Simulation summary

With SevenNet-l3i5 (machine-learned potential), we obtain for BaCaTi2O6 (space group Pm, no. 6) (remark: doubtful; without LO-TO splitting) a highest Γ-point phonon frequency of 765 1/cm.

Calculations on ordered InP$_{0.75}$As$_{0.25}$ (space group Amm2) (+1% uniaxial strain parallel to [001]) with GGA-PBEsol yield an E$_{strain}$ of 0.440 meV per atom and a uniaxial stress (+ tensile, − compressive) of 0.558 GPa.

Calculations on ε-titanium hydride (space group I4/mmm) (ε$_{biax}$ = +1% in the (110) plane) with PET-OMat-S (machine-learned potential) yield a V/N of 7 Å^3/atom. As measured, unstrained TiH2 (I4/mmm) has a volume of 7.25 Å³/atom (diffraction).

Calculations on Mo$_2$W (space group Fmmm) (+2% uniaxial strain parallel to [010]) with EAM (force field) yield an E$_{strain}$ of 6.653 meV per atom and a uniaxial stress (+ tensile, − compressive) of 6.784 GPa.

Calculations on Pb2TiTaO6 (space group P4/mmm) (+1% uniaxial strain along [100]) with HSE06 hybrid DFT yield a calculated electronic band gap of 0.0 eV.

With GGA-PBEsol, we obtain for Pt$_3$SSe$_5$ (space group P3m1) (+3% biaxial strain in (0001), no Poisson relaxation) a calculated electronic band gap of 0.0 eV.

Calculations on GeSi$_2$N$_4$ (space group Pm) with GGA-PBEsol yield a V/N of 11 Å^3/atom.

Calculations on Al$_4$Rh$_6$YLa (space group P6/mmm) with r2SCAN meta-GGA (remark: doubtful) yield an electronic density of states near the Fermi level (within about 0.4 eV) of 0.489 states/eV per atom.

With GGA-PBEsol, we obtain for T′-lanthanum cuprate (space group I4/mmm) (+2.25% [100]/[001] shear strain) a mean nearest-neighbour distance of 2.190 Å, a shortest Cu nearest-neighbour distance of 1.981 Å and a longest Cu bond length in the first coordination shell of 1.981 Å.

Calculations on ScNaSTe (space group R3m) (R3m atomic arrangement with 50% mixed pairs) with GGA-PBE yield an E − E(R3m order, 33% unlike pairs) of 16.34 meV per atom.

With vdW-DF-C09, we obtain for Ag4PdCuSn2 (space group Pm) (-0.75% biaxial strain in the (001) plane) an electronic density of states near the Fermi level (within about 0.2 eV) of 0.297 states/eV per atom.

Calculations on chromium vanadate (space group I4$_1$md) (+2.25% [100]/[001] shear strain) with DFT-LDA yield a largest on-site spin moment of 2.605 Bohr magnetons. As measured, unstrained CrVO4 (Cmcm) has an ordered moment of 2.1 μB (for Cr, 4.2 K).

Calculations on Al$_2$Sc$_2$YN$_5$ (space group R3m) (ε$_{biax}$ = -3% in the (0001) plane) with PET-MAD-S 1.6+D3(BJ) (machine-learned potential) yield an E$_{strain}$ of 33.20 meV per atom and a ⟨σ$_∥$⟩ (tension positive) of -17.73 GPa.

With SevenNet-0 (machine-learned potential), we obtain for GaInSbAs (space group I2$_1$2$_1$2$_1$) a G$_{Hill}$ of 16.34 GPa, a VRH Young's modulus of 43.57 GPa, a VRH Poisson's ratio of 0.333, a Vickers hardness (empirical model) of 2.468 GPa, a longitudinal wave velocity of the polycrystalline aggregate of 3.504 km s⁻¹ and a transverse sound velocity v$_t$ of the polycrystalline aggregate of 1.754 km s⁻¹.

Calculations on Mo$_5$HfCN$_5$ (space group P3m1) with GGA-PBEsol yield a V/N of 10 Å^3/atom.

With SevenNet-l3i5 (machine-learned potential), we obtain for Fe$_5$Ti$_3$ (space group Im$\bar{3}$m) a ΔE$_f$ of -0.3 eV per atom.

With GGA-PBEsol, we obtain for ordered Mg$_{0.25}$Zn$_{0.75}$O (space group P3m1) (-3.6% biaxial strain in (0001), no Poisson relaxation) a calculated direct band gap of 1.184 eV. As measured, Mg0.25Zn0.75O (alloy, wurtzite, P63mc) has a band gap of 3.8 eV (film, 300 K, optical absorption).

With AM05, we obtain for Ba6In2NF (space group Fm-3m) an electronic density of states near the Fermi level (within about 0.2 eV) of 0.895 states/eV per atom.

With SCAN, we obtain for Ni$_2$Pd$_2$GeSi$_3$ (space group Pm) an electronic density of states near the Fermi level (within about 0.2 eV) of 0.280 states/eV per atom.

Calculations on an atomically thin sheet of PtZrS$_2$Se$_2$ (in-plane ε$_{xx}$ = ε$_{yy}$ = +0.75%) with r2SCAN meta-GGA yield an average electron effective mass of 0.39 m0.

Calculations on cobalt ditelluride (space group P6$_3$/mmc) with LDA (VWN) yield an electronic DOS g(E$_F$) of 0.718 states/eV per atom.

Calculations on Ir$_2$MoZrSi$_2$ (space group Pmc2$_1$) (pressurized to 4 GPa) with r2SCAN meta-GGA yield an electronic density of states near the Fermi level (within about 0.4 eV) of 0.422 states/eV per atom.

Calculations on PtNa$_2$O$_2$ (space group Immm) (+1.5% axial strain along [001] at fixed cross-section) with r2SCAN meta-GGA yield a lowest optical phonon frequency at Γ (imaginary shown as negative) of 130.4 1/cm, a mean high-frequency relative permittivity of 4.126 and a mean long-wavelength refractive index of 2.031.

With GGA-PBE, we obtain for Al$_2$Ga$_2$SbAs$_3$ (space group P$\bar{4}$m2) an average electron effective mass of 0.05 m0.

With GGA-PBE, we obtain for Hg$_2$Pd$_2$Y$_3$Li (space group R$\bar{3}$m) a V/N of 25 Å^3/atom.

With EAM (force field), we obtain for L12 CuAu$_3$ (+1.5% biaxial strain in (001), no Poisson relaxation) an E$_{strain}$ of 7.035 meV per atom and a ⟨σ$_∥$⟩ (tension positive) of 4.625 GPa.

Calculations on indium (space group R$\bar{3}$m) with GGA-PBEsol (remark: doubtful) yield an electronic density of states near the Fermi level (within about 0.4 eV) of 0.464 states/eV per atom.

Calculations on Zn$_3$Ta (space group Pm$\bar{3}$m) with GGA-PBEsol yield a bulk modulus B$_0$ of 148 GPa.

With rev-vdW-DF2, we obtain for In$_2$SnSe$_2$Te$_2$ (space group R3m) a calculated electronic band gap of 0.0 eV.

Calculations on ordered Hf$_{0.5}$Ti$_{0.5}$C (space group R$\bar{3}$m) with SevenNet-0 (machine-learned potential) yield a ΔE$_f$ of -0.9 eV per atom.

With GGA-PBE, we obtain for ordered CoSi$_{0.5}$Ge$_{0.5}$ (space group Pmc2$_1$) (-1.6% uniaxial strain parallel to [100]) a longest Ge bond length in the first coordination shell of 2.675 Å and a mean ε$_{trans}$ of 0.516 %.

Calculations on ordered Mg$_{0.5}$Zn$_{0.5}$O (space group P3m1) with GGA-PBEsol (remark: without LO-TO splitting) yield a highest Γ-point phonon frequency of 535 1/cm.